Crystal & Symmetry & Case & Theory & Remark & Result & experiment \\
\hline
LaTaO4 & P-4m2 & - & SevenNet-l3i5+D3(BJ) (machine-learned potential) & doubtful & volume 11.3 Å³/atom & LaTaO4 (Cmc21): volume = 13.63 Å³/atom (diffraction) \\
orthorhombic BaAg2TiSe4 & I222 & +2% biaxial strain in the (001) plane & DFT (PBEsol) & - & volume 26.5 Å³/atom & - \\
alpha-germanium telluride & R3m & - & DFT (PBE) & - & elastic constant C33 36.13 GPa; elastic constant C44 26.11 GPa; Poisson's ratio (Hill average) 0.208; longitudinal speed of sound in a polycrystal 3.333 km/s; transverse speed of sound in a polycrystal 2.024 km/s; elastic Debye temperature 218.2 K & Poisson's ratio = 0.25 (rhombohedral, ceramic, 300 K, derived from ultrasonic sound velocities), longitudinal speed of sound = 3.3 km/s (polycrystal, resonant ultrasound spectroscopy), transverse speed of sound = 1.74 km/s (polycrystal, 300 K, resonant ultrasound), Debye temperature = 205 K (trigonal, distorted NaCl, calorimetric, 3-D Debye fit to heat capacity, 50 K to room temperature) \\
trigonal Ge2V2Te5 & P-3m1 & - & DFT-LDA & - & net magnetic moment 0.46 μB/atom & - \\
tetragonal barium oxide & P4/nmm & - & DFT-LDA & - & energy relative to the rocksalt structure 90.00 meV/atom & - \\
Cs2TiF6 & P-3m1 & -0.75% biaxial strain in the (0001) plane & DFT (PBEsol) & - & lattice constant a 6.104 Å; lattice constant c 5.037 Å; density 4.369 g/cm³; mean distance to the nearest neighbour 2.148 Å; shortest distance from Cs to its first shell of neighbours 3.095 Å; longest distance from Cs to its first shell of neighbours 3.247 Å & unstrained Cs2TiF6 (P-3m1): a = 6.213, c = 5.004 Å (295 K, X-ray diffraction), density = 4.1 g/cm³ \\
WMoS2Se2 & Cm & - & GFN1-xTB (tight binding) & doubtful: it relaxed to a cell whose proportions differ from the given one's by over 8% & volume 18.1 Å³/atom & - \\
monoclinic InBAlAs3 & Cm & - & PET-OMat-S (machine-learned potential) & - & formation energy -0.09 eV/atom & - \\
orthorhombic Y3Ni2Si3 & Cmcm & - & DFT (PBE) & - & lattice constant a 4.144 Å; lattice constant b 10.16 Å; lattice constant c 13.87 Å & - \\
hexagonal silicon diselenide & P6_222 & - & PBE+D3(BJ) & - & lowest optical phonon at the zone centre (negative if imaginary) -42.87 cm⁻¹ & - \\
rhombohedral Al5B2N7 & R3m & - & HSE06 hybrid DFT & - & calculated smallest direct gap 5.178 eV & - \\
orthorhombic AuAlF4 & Cmmm & - & DFT (PBEsol) & doubtful & lowest optical phonon at the zone centre (negative if imaginary) -58.80 cm⁻¹; mean electronic relative permittivity 2.988; long-wavelength refractive index (mean over directions) 1.729 & - \\
Sc3C2Br & P-3m1 & - & SevenNet-0 (machine-learned potential) & - & elastic constant C44 25.57 GPa; Poisson's ratio (Hill average) 0.294; longitudinal speed of sound in a polycrystal 6.184 km/s; transverse speed of sound in a polycrystal 3.339 km/s; elastic Debye temperature 443.4 K & - \\
monoclinic HfPtS4 & P2/m & +2% biaxial strain in the (100) plane, other dimensions held & PBE+D3(BJ) & - & energy relative to the unstrained cell 7.282 meV/atom; mean in-plane stress, positive in tension 3.043 GPa & - \\
Ba3HfTi2O9 & Pmm2 & - & DFT (PBE) & - & formation energy -3.22 eV/atom & - \\
Sn5Zn2O7 & C2/m & - & HSEsol & - & calculated band gap 0.92 eV & - \\